Formula	Space group	Functional	Remark	Cell volume per atom [Å³/atom]	measured
aluminum thiophosphate (AlPS4)	I222	DFT-LDA	doubtful: it relaxed to a cell whose proportions differ from the given one's by over 8%	22	AlPS4 (P222): volume 23.99 Å³/atom (diffraction)